At the HSE level, Cd1 Se4 Zn3 (R3m, #160) (at 3 GPa) shows a theoretical band gap of 2.01 eV. When Cd1 Se4 Zn3 (alloy, F-43m) is measured, the band gap is 2.46 eV (film, 15 K, photoluminescence).

According to PET-OMat-S (machine-learned potential), Si1 Sn1 Zr4 (I422, #97) has a volume of 21.3 Å³/atom.